First-principles data

monoclinic CuGeTeO6 [C2, no. 5] was studied in DFT (r2SCAN), where its atomic volume equals 11 A^3/atom.
rhombohedral NaMn3O7 [R-3, no. 148] was studied in DFT (r2SCAN), where its atomic volume equals 12 A^3/atom.
tetragonal BaAu2O2 [I4_1/amd, no. 141] was studied in DFT-PBEsol, where its atomic volume equals 19 A^3/atom.
Within r²SCAN+rVV10, orthorhombic CuS [Pbca, no. 61] is found to have an atomic volume of 15 A^3/atom. Experimentally, CuS (P63/mmc) has a volume of 16.82 Å³/atom (55 K, diffraction).